Li2RhF7 (P42/m) by r²SCAN -> volume per atom 15.7 Å^3/atom
NaTcO3 (Pnma) by PBE -> volume per atom 11.3 Å^3/atom
Al3O3N (Imm2) by r2SCAN+D4 -> volume per atom 9.0 Å^3/atom
DyBO3 (Ama2) by r2SCAN+rVV10 -> volume per atom 11.6 Å^3/atom
Li4ICl3 (I-42m) by r2SCANh -> volume per atom 23.2 Å^3/atom
SrBeGe2S6 (I4/mcm) by r²SCAN -> volume per atom 23.9 Å^3/atom
Al(OH)3 (P1) by r2SCAN+D4 -> volume per atom 7.4 Å^3/atom [lab value: Al(OH)3 (P21/c): volume = 7.39 Å³/atom (diffraction)]
NdMg5PdPt2 (Amm2) by r²SCAN -> volume per atom 19.8 Å^3/atom
YCo3Si (P4mm), no spin by r²SCAN -> volume per atom 14.1 Å^3/atom
EuO (Fm-3m) by r²SCAN -> volume per atom 16.1 Å^3/atom [lab value: volume = 17.01 Å³/atom (diffraction)]
Mg2Cd3Pb4 (I4/mmm) by r²SCAN -> volume per atom 25.8 Å^3/atom
ZnAl2Se4 (Pm) by HSEsol -> volume per atom 23.6 Å^3/atom [lab value: ZnAl2Se4 (I-4): volume = 23.58 Å³/atom (diffraction)]